Calculated properties

Crystal; Symmetry; System; expt.; Theory; Remark; Result
ordered W0.5Mo0.5SSe; Cm; atomically thin sheet, 2-layer stack; -; LDA (VWN); -; harmonic average of the effective mass of holes over crystal directions 1.368 m₀
α-NaS; P-62m; -; NaS (R-3m): volume 26.23 Å³/atom (diffraction); PBEsol; -; V/N 22.0 Å3/atom
WTaS2Se2; P3m1; S_{i} (q = 0), supercell of 24 atoms; -; rVV10; -; near-Fermi-level density of states (DOS, window half-width ≈ 0.4 eV) 0.317 states/eV per atom
Al3Cu2; R-3m; (10-11) surface plane, film 9.8 angstroms in thickness; -; SevenNet-0 (machine-learned potential); -; surface energy γ 0.89 J/m2
BiSb3Se2Te4; Cm; sheet, 2 layers; -; r2SCAN; doubtful; conduction band minimum below the vacuum level 4.37 eV
Al2AsN; P4/mmm; -; -; LDA; -; AlN–AlAs mixing energy (Fm-3m endmembers as reference) 838.9 meV atom⁻¹
ordered W0.5Mo0.5O3; P4mm; vanadium dopant on a W site, 1 out of 4; -; r2SCAN; -; "lattice parameter along the a axis 5.265 angstrom; lattice constant c 4.042 angstrom; volumetric strain based on volume per atom -0.458 %"
CuPt-ordered In0.5Ga0.5As; -; -; -; r2SCAN; doubtful: it includes the strain energy of another functional's geometry; ΔEf -0.38 eV per atom
Ti2WNbO8; Pm; -; -; r²SCAN+rVV10; -; near-Fermi-level density of states (DOS, window half-width ≈ 0.4 eV) 0.406 states/eV per atom
spinel MgRh2O4; Fd-3m; -; -; PBE; doubtful; direction-averaged optical dielectric constant 7.091
ordered W0.5Mo0.5Se0.5Te1.5; P2_1/m; -; -; r²SCAN+rVV10; -; average spacing between neighboring layers 7.035 angstrom
ordered WSe0.25S1.75; -; atomically thin sheet; -; HSE06@PBE; doubtful; conduction band minimum below the vacuum level 3.43 eV
ordered Sn0.5Ge0.25Si0.25O2; Cmmm; Sb_{Sn}, 1 out of 4; -; r2SCAN; doubtful; substitution energy 2.25 eV
ordered In0.5Ga0.5S0.5Se0.5; P-3m1; V_{Ga} (q = 0), supercell of 32 atoms; -; PBE+D3(BJ); doubtful; "net spin magnetic moment per cell 0.032 μB; largest local magnetic moment (spin contribution) 0.003 μB"
AlNbHfC; P-3m1; Ga_{Al}, 1 out of 8; -; r²SCAN+SOC; -; near-Fermi-level density of states (DOS, window half-width ≈ 0.4 eV) 0.326 states/eV per atom
Ti2LaKO6; P4/mmm; V_{Ti} (q = 0), supercell size: 40 atoms, reference: pure elements; -; LDA; -; E_f 15.83 eV